DFT results

BaSe (Pm-3m) by PET-OMAD-S (machine-learned potential) -> average volume per atom 30.2 Å3/atom [observed: BaSe (Fm-3m): volume 35.94 Å³/atom (diffraction)]